First-principles data

alpha-potassium borohydride [No. 216], +2% [110] uniaxial strain / SevenNet-l3i5 (machine-learned potential) / mean atomic volume: 12.7 Å³/atom; vs expt.: unstrained KBH4 (P42/nmc): volume 12.01 Å³/atom (diffraction)
tetragonal BaNiS2 [No. 129], -2% [110] uniaxial strain / DFT (PBEsol) / mean atomic volume: 20.4 Å³/atom; vs expt.: unstrained BaNiS2 (P4/nmm): volume 21.82 Å³/atom (diffraction)
brookite titanium dioxide [No. 61], +1.2% (001) biaxial strain / GFN1-xTB (tight binding) / calculated bandgap: 2.06 eV; vs expt.: unstrained TiO2 (brookite, Pbca): band gap 3.2 eV
Sc3In2GaN6 [R3] / DFT (PBE) (remark: without LO-TO splitting) / highest optical phonon frequency at Γ: 599 cm-1
Zn3WS6 [Fm-3m] / PET-OMat-S (machine-learned potential) / E_f: 0.28 eV atom⁻¹
rhombohedral Li4In2GaSb [No. 166] / AM05 / density of states within about 0.2 eV of the Fermi energy: 0.314 states/eV per atom
Al4NPAs2 [R3m] / DFT (PBEsol) / GH: 30.92 GPa / VRH-averaged elastic modulus E: 82.99 GPa / C11: 120.0 GPa / C12: 78.69 GPa / C13: 51.58 GPa / C33: 188.0 GPa
hexagonal CdSnSe2 [No. 187], at p = 6 GPa / r2SCAN+rVV10 / a-axis lattice constant: 3.841 Å / unit-cell parameter c: 16.96 Å / density ρ: 5.963 g/cm³ / average nearest-neighbor distance: 2.594 Å / distance from selenium to the closest atom in its first coordination shell: 2.524 Å / maximum first-shell Se–neighbour separation r_max: 2.726 Å
cubic ordered NaBr0.75Cl0.25 [No. 221], lattice fixed to that of Ag4Br3Cl / DFT (r2SCAN) / average electron effective mass: 0.34 m₀
rhombohedral LiMoSO [No. 160] / DFT (PBEsol) / density ρ: 5.327 g/cm³ / average nearest-neighbor distance: 2.134 Å / a-axis lattice constant: 2.973 Å / unit-cell parameter c: 18.44 Å / average distance from the Li site to its 3 nearest neighbors: 1.975 Å
spinel cadmium thioaluminate [No. 227] / DFT (PBE) / calculated bandgap: 2.61 eV; vs expt.: CdAl2S4 (tetragonal, I-4): band gap 4.2 eV (approximate)
tetragonal LaTiGe [No. 129], lattice fixed to that of YTiGe / DFT (PBEsol) / average nearest-neighbor distance: 2.754 Å / average distance from the La site to its 9 nearest neighbors: 3.206 Å